DFT results

We ran DFT (PBEsol) on hexagonal iron monogermanide (P6/mmm) (-2.4% strain applied along the [11̄00] axis) (remark: without LO-TO splitting) and found that its maximum zone-center phonon frequency (no LO-TO splitting) is 356 cm^-1. When unstrained FeGe (cubic B20, P213) is measured, the highest zone-centre phonon is 290 cm⁻¹ (single crystal, far-infrared reflectivity).